Calculated properties

With rev-vdW-DF2, we obtain for AlTaMg₂B₈ (P6/mmm, no. 191) a density of states within about 0.4 eV of the Fermi level of 0.146 states/eV per atom.
Calculations on Bi₄Zn₄CaSr (C2/m, no. 12) with r²SCAN yield a density of states within about 0.4 eV of the Fermi level of 0.066 states/eV per atom, a highest zone-centre vibration of the computed cell of 163.4 cm⁻¹ and an energy of mixing from CaZn2Bi2 and SrZn2Bi2 in the P-3m1 structure of 3.271 meV/atom.
With r²SCAN, we obtain for OsRuFe2P8 (C2/m) (+2% uniaxial strain along [001], other dimensions held) an energy relative to the unstrained cell of 8.279 meV/atom and a uniaxial stress, positive in tension of 9.403 GPa.
As measured, Al2GaN3 (alloy, P63mc) has a band gap of 4.87 eV (film, optical transmittance and reflectance). With DSH, we obtain for Al₂GaN₃ (Immm, no. 71) (at p = 2 GPa) a calculated smallest direct gap of 4.935 eV.